Simulation summary

crystal  space group  system  functional  remark  calculated band gap [eV]  observed
trigonal ordered AlP0.5Sb0.5  P3m1, #156  uniaxial strain ∥ [11-20]: -3%  r2SCAN meta-GGA  -  0.5  -
hexagonal Li3Bi intermetallic  P6_3/mmc, #194  constrained to the Li3Sb lattice  r2SCAN meta-GGA  -  0.7  unstrained Li3Bi (Fm-3m): band gap = 0.7 eV (thermal gap)
rhombohedral Ga2AlBSb4  R3m, #160  -  DFT (PBEsol)  -  0.0  -
LaAlSe2  Pmn21  -  HSE06 hybrid DFT  -  1.6  -
tetragonal NaAgCdGeO4  I-4, #82  -  HSE06 hybrid DFT  -  2.2  -
elpasolite-type NaK2GaF6  Fm-3m, #225  -  HSE06 hybrid DFT  -  8.7  -
triclinic Cu2GaBTe3Se  P1, #1  -  r2SCAN meta-GGA  -  0.9  -
Cd3HgTe4  R3m  -  DFT-LDA  doubtful: the gap is so narrow that the bands may be crossed or inverted  0.1  Cd0.75Hg0.25Te (alloy, F-43m): optical gap = 1.03 eV (film, electrodeposited, annealed at 300 C, optical absorption)
tetragonal K2ZrBr5I  I4mm, #107  -  DFT (PBEsol)  -  2.2  -
GaP (gallium phosphide)  -  -  MN12-SX  -  2.2  band gap = 2.24 eV (300 K)
hexagonal YZr2Al6 intermetallic  P6/mmm, #191  -  HISS  -  0.0  -
Y4Te3S4  C2/m  +1.2% shear strain between [100] and [010]  HISS  -  2.4  -
monoclinic CaTlInBr2Cl2  Cm, #8  -  DD-RSH-CAM  -  4.6  -
Nb3Mo5  P-4m2  -  r2SCAN+SOC  -  0.0  -
tetragonal MgAg2SnSe4 (magnesium silver tin selenide)  P-42m, #111  uniaxial strain ∥ [001]: -1.5%  HSE06 hybrid DFT  -  1.0  -
orthorhombic AgAlO2 (silver aluminum oxide)  Pna2_1, #33  uniaxial strain ∥ [001]: +3%  evGW@r2SCAN  -  3.1  unstrained AgAlO2 (Pna21): band gap = 2.95 eV (powder)
CdTe (cadmium telluride)  -  [001]–[110] shear strain: +3%  MN15  -  2.3  unstrained CdTe (F-43m): band gap = 1.44 eV (298 K)
trigonal MgHg2Zn5Se8 (magnesium mercury zinc selenide)  P3m1, #156  -  HSE06 hybrid DFT  -  1.1  -
scheelite-type LuVO4  I4_1/a, #88  (110) biaxial strain, ε∥ = +2.4%, ε⊥ = 0  r2SCAN meta-GGA  -  2.9  unstrained LuVO4 (I41/amd): band gap = 3.87 eV (luminescence excitation spectra)
HfZrRu2Sb2  P-4m2  +1.2% uniaxial strain along [110]  DFT (PBEsol)  -  0.0  -
rhombohedral BaAl2As2 (barium aluminum arsenide)  R-3m, #166  constrained to the BaGa2As2 lattice  MGGAC  doubtful: the gap is so narrow that the bands may be crossed or inverted  0.1  -
tetragonal Ge5SSe2Te2  I4mm, #107  -  CAM-B3LYP+SOC  -  2.7  -
trigonal InGaTe (indium gallium telluride)  P3m1, #156  +2% [0001] uniaxial strain, lateral dimensions fixed  HISS+SOC  -  0.0  -
cubic CsRbV2As4 (cesium rubidium vanadium arsenide)  F-43m, #216  -  r2SCAN meta-GGA  -  0.0  -